First-principles data

Crystal  Space group  System  experiment  Functional  Remark  Result
face-centered cubic Co  -  (110)-plane biaxial strain: -0.5%  -  MEAM (force field)  -  elastic strain energy 0.614 meV per atom; ⟨σ∥⟩ (tension positive) -1.786 GPa
hafnium zirconium titanium nitride (Hf2ZrTiN4)  P2/m, #10  -  -  r2SCAN+rVV10  -  mean density of states in a window of roughly ±0.2 eV centred on EF 0.344 states/eV per atom
wurtzite GaN  P63mc  -2% uniaxial strain along [0001]  unstrained GaN (P63mc): volume 11.52 Å³/atom (diffraction)  DFT-PBE  -  volume per atom 11.8 Å^3/atom
scandium aluminum nitride (Sc2AlN3)  P-3m1, #164  uniaxially strained by +2.4% along [0001]  -  DFT-PBEsol  -  directional harmonic mean hole mass ⟨1/mh*⟩⁻¹ 0.464 m0
Cs2Na2OBr2  I4/mmm  -  -  HSE06@PBE  -  computed minimum vertical band gap 2.395 eV
zinc zirconium nitride (ZnZrN2)  Ima2, #46  using the SnZrN2 cell parameters  -  DFT-PBE  doubtful  directional harmonic mean hole mass ⟨1/mh*⟩⁻¹ 0.862 m0
intermetallic Ti2AgIn  P4mm, #99  [100] axis strained by +2%, remaining dimensions unchanged  -  DFT-PBEsol  -  mean density of states in a window of roughly ±0.2 eV centred on EF 0.995 states/eV per atom; Fermi-surface average of vF 2.606 10⁵ m/s
AlBN2  P-6m2, #187  -  -  PBE+D3  -  volume per atom 12.3 Å^3/atom
Pb3S2Se  P-3m1  -  -  PET-OMat-S (machine-learned potential)  -  c44 39.35 GPa; ν_VRH 0.275; speed of sound (longitudinal, polycrystalline) 3.273 km/s; aggregate shear-wave velocity VS 1.823 km/s; θD^el 198.9 K
tungsten titanium silicide (WTi3Si4)  Pm, #6  pressurized to 7.5 GPa  -  DFT-r2SCAN  -  computed band-gap energy 0.00 eV
CoNiSi4  R-3m  -1.5% uniaxial strain along [0001]  -  DFT (LDA)  -  mean density of states in a window of roughly ±0.2 eV centred on EF 0.173 states/eV per atom; elastic strain energy 2.813 meV per atom; axial stress under uniaxial loading (tensile positive) -4.642 GPa
β′-AgZn  Pm-3m, #221  -  -  DFT-PBEsol  -  bulk modulus B0 114 GPa
SnCO4  I-4, #82  (001)-plane biaxial strain: +2.4%  -  PET-OMAD-S (machine-learned potential)  -  volume per atom 12.5 Å^3/atom
aluminum nitride (AlN)  F-43m, #216  (001)-plane biaxial strain: +0.8%  unstrained AlN (zincblende, F-43m): band gap 5.34 eV  DFT-HSE06  -  computed band-gap energy 4.44 eV
Nb3Co3SnGeSi2  Pm, #6  -  -  DFT-r2SCAN  -  lattice parameter a 6.153 Å; lattice parameter b 3.596 Å; cell parameter along the c axis 6.993 Å; ρ 7.547 g/cm3; mean nearest-neighbour distance 2.382 Å; conventional unit cell angle β 91.15 deg
Ge2SiC  P-6m2, #187  pressurized to 0.5 GPa  -  GFN1-xTB (tight binding)  -  volume per atom 24.5 Å^3/atom